Calculated properties

Crystal; Space group; System; Theory; Remark; Result; observed
Nb2Cu; P21/m; on the lattice of V2Cu; PET-MAD-S 1.6 (machine-learned potential); without LO-TO splitting; highest Γ-point phonon frequency 357 cm-1; -
AuAlSe2; I-42d; -; DFT-HSE06; -; theoretical bandgap 1.2 eV; -
SrPdPt2O6; Cmmm; -; DFT-PBEsol; -; softest optical mode frequency at q = 0 (negative if unstable) 105.3 cm-1; -
TiNbCN; P4/mmm; on the lattice of ZrNbCN; DFT-r2SCAN; without LO-TO splitting; highest Γ-point phonon frequency 478 cm-1; -
PbSe2; I4/mcm; -0.75% biaxial strain in the (001) plane; GFN1-xTB (tight binding); without LO-TO splitting; highest Γ-point phonon frequency 303 cm-1; -
TaRuO4; Cmmm; -; DFT-r2SCAN; -; cell volume per atom 11 A^3/atom; -
Gd2La2ON3; Pm; -; SevenNet-l3i5 (machine-learned potential); -; heat of formation -1.9 eV per atom; -
Be2CuGaS4; I-42m; -; DFT-r2SCAN; -; ε(0) 8; -
FrYSe2; R-3m; +1.6% uniaxial strain along [11-20], other dimensions held; DFT-PBEsol; -; softest optical mode frequency at q = 0 (negative if unstable) 46.83 cm-1; -
FrKF2; R-3m; -3.6% biaxial strain in the (0001) plane; DFT (LDA); -; theoretical min. direct gap 5.045 eV; -
Zr2ZnAl3; R-3m; -; DFT-HSE06; -; heat of formation -0.6 eV per atom; -
HgZn2TeSe2; Imm2; -; r2SCAN+D4+SOC; -; cell volume per atom 26 A^3/atom; -
InGaSSe2; Cc; -1.5% biaxial strain in the (010) plane; HISS; -; theoretical min. direct gap 2.533 eV; -
Ca2Ta2O7; Fd-3m; -1.5% uniaxial strain along [111]; DFT-PBEsol; -; cell volume per atom 13 A^3/atom; unstrained Ca2Ta2O7 (Fd-3m): volume 12.67 Å³/atom (diffraction)
In2GaAl2N5; R3m; -; DFT-PBEsol; -; "direction-averaged hole mass mh (harmonic mean) 0.390 m_0; G_VRH 78.80 GPa; Young's modulus (Voigt–Reuss–Hill average) 204.1 GPa; stiffness matrix element C11 287.5 GPa; stiffness matrix element C12 104.1 GPa"; -
BaCa3Se4; P4/mmm; at 4 GPa; DFT-r2SCAN; without LO-TO splitting; highest Γ-point phonon frequency 254 cm-1; -
AgAl; P4/mmm; -; DFT-PBEsol; -; "resistivity–mean free path product in the basal plane 8.049 10⁻¹⁶ Ω m²; ρλ along the c-axis 8.110 10⁻¹⁶ Ω m²"; -
PdAl; P213; +2.25% shear strain between [110] and [001]; DFT-r2SCAN; -; theoretical bandgap 0.0 eV; -
Rb2InScS4; P2/m; -; DFT-PBEsol; -; ε(0) 15; -
LaSb2O4I; P4/mmm; -; DFT-r2SCAN; -; "a 3.910 Å; cell length c 9.669 Å; crystallographic density Dx 6.440 g/cc; mean distance to the closest neighbouring atom 2.404 Å"; -
RbF2; I4/mmm; -; AM05; without LO-TO splitting; highest Γ-point phonon frequency 419 cm-1; -
Hf6CuAg5; Cmm2; -; DFT-r2SCAN; -; electronic DOS in a window of about ±0.4 eV centered on the Fermi energy 0.486 states/eV per atom; -
AgGa2Ge; P4/mmm; -; DFT-r2SCAN; doubtful: it relaxed to a cell whose proportions differ from the given one's by over 8%; Debye temperature from elastic constants 100.3 K; -
Al2Se5; C2/m; -; optB88-vdW; -; heat of formation -0.6 eV per atom; -